Computed values

Ag2BiGaO4 (P-3m1) | MACE-MPA-0 (machine-learned potential) | minimum optical phonon frequency ω_min at the Γ point (imaginary modes negative) 28.80 1/cm
GeSb2S2Te2 (R3m) | r²SCAN+rVV10 | effective mass of electrons 0.21 m_0
LuH3O3 (P63) | PBEsol | length of lattice vector a 6.149 Å | unit-cell parameter c 3.420 Å | density ρ 6.703 g/cm^3 | avg. NN distance rNN 1.172 Å | shortest Lu nearest-neighbour distance 2.316 Å | largest Lu–ligand distance in the first coordination shell 2.783 Å
CuPt7 (Fm-3m), +1% uniaxial strain along [110], other dimensions held | EAM (force field) | strain energy Es 1.732 meV/atom | uniaxial stress (+ tensile, − compressive) 3.771 GPa
Al4PAs3 (Pc) | GFN1-xTB (tight binding) (remark: without LO-TO splitting) | highest optical phonon frequency at Γ 405 1/cm
Ba3TaTi2O9 (P4/mmm) | SevenNet-l3i5 (machine-learned potential) | minimum optical phonon frequency ω_min at the Γ point (imaginary modes negative) 60.97 1/cm
stannite Cu2HgSiTe4 | r2SCAN | V/N 28 Å3/atom
ScGaO3 (P63/mmc), +1.2% biaxial strain in the (11-20) plane | r2SCAN | calculated minimum direct band gap 3.557 eV
Ga (Cmce), -3.6% biaxial strain in the (001) plane | PBEsol (remark: without LO-TO splitting) | highest optical phonon frequency at Γ 252 1/cm [measured: unstrained Ga (Cmce): highest zone-centre phonon 246 cm⁻¹ (Raman scattering)]
Ti3W2VN6 (Amm2) | rev-vdW-DF2 | V/N 9 Å3/atom
VPtNi (Imm2), -2.4% biaxial strain in the (010) plane | PBE | mean density of states in a window of roughly ±0.2 eV centred on EF 0.792 states/eV per atom | ⟨vF⟩ 3.813 10⁵ m/s | strain energy Es 12.37 meV/atom | half-trace of the in-plane stress tensor (compression negative) -6.752 GPa
Mg4TiSnO8 (F-43m) | r2SCAN | calculated minimum direct band gap 3.721 eV
TiVCN (R3m), on the lattice of TiNbCN | PBEsol | avg. NN distance rNN 2.149 Å | mean bond length between the V site and its 6 nearest neighbours 2.153 Å
ZrWSn2S8 (C2/m) | LDA | V/N 22 Å3/atom
InSbS3 (R3m) | PBE+D3(BJ) | V/N 23 Å3/atom
Al2NP (R-3m) | MACE-MPA-0 (machine-learned potential) | formation energy per atom -0.5 eV/atom
CuAlO2 (P3m1) | MACE-MPA-0 (machine-learned potential) | C44 24.47 GPa
Ga6PAs3Sb2 (Cm) | LDA | mean density of states in a window of roughly ±0.4 eV centred on EF 0.322 states/eV per atom
YTiAl2O6 (I-42m) | PBE | formation energy per atom -2.9 eV/atom
Ag2S (Cmcm) | r2SCAN | calculated minimum direct band gap 1.614 eV [measured: Ag2S (P21/c): band gap 1.1 eV (approximate value)]
Ga5AlN6 (P3m1), +0.8% biaxial strain in the (0001) plane | LDA | calculated minimum direct band gap 2.287 eV
LiCuS (P-42m) | PBE0 (remark: doubtful: it includes the strain energy of another functional's geometry) | energy per atom referenced to the F-43m atomic arrangement 18.08 meV/atom
MgCdSnGeO6 (R3) | PBEsol | density ρ 6.271 g/cm^3 | avg. NN distance rNN 1.977 Å | length of lattice vector a 5.229 Å | unit-cell parameter c 14.22 Å | mean bond length between the Cd site and its 6 nearest neighbours 2.319 Å
Ba3Ti3O8 (C2/m), -2% uniaxial strain along [100] | PBE | largest O–ligand distance in the first coordination shell 2.044 Å | average transverse strain 0.443 %
Ge2CO6 (C2), -0.8% biaxial strain in the (001) plane | PBEsol | largest C–ligand distance in the first coordination shell 1.396 Å | lattice strain perpendicular to the (001) planes 0.666 %
KNaPdH4 (I-4m2) | PBE | V/N 17 Å3/atom
ZnS (P63mc), +1.6% biaxial strain in the (0001) plane | Stillinger-Weber (force field) | V/N 20 Å3/atom [measured: unstrained ZnS (8-layer polytype, P63mc): volume 19.71 Å³/atom (diffraction)]
Ni3Cu3Al2 (P-4m2), -1.5% biaxial strain in the (110) plane | PBEsol | lattice strain perpendicular to the (110) planes 1.337 %
PbZnSSe (P4/mmm), at 4 GPa | r2SCAN | length of lattice vector a 3.917 Å | unit-cell parameter c 5.691 Å | density ρ 7.296 g/cm^3 | avg. NN distance rNN 2.770 Å | shortest Zn nearest-neighbour distance 2.770 Å | largest Zn–ligand distance in the first coordination shell 2.845 Å
BN (P-6m2) | non-SCC DFTB (tight binding) | V/N 8 Å3/atom [measured: BN (F-43m): volume 5.91 Å³/atom (diffraction)]
YSi2NbO8 (I-4), +1.5% biaxial strain in the (100) plane, other dimensions held | PBEsol | reciprocal of the direction-averaged inverse hole effective mass 1.476 m_0 | strain energy Es 6.035 meV/atom | half-trace of the in-plane stress tensor (compression negative) 6.795 GPa
WMo5 (C2/m) | EAM (force field) | V/N 16 Å3/atom